HgC3N2H6Cl2 (Fddd): theory against experiment

Volume. Calculations give 11.14 Å³/atom with r2SCAN+rVV10. Measurements give 11.42 Å³/atom (123 K, diffraction).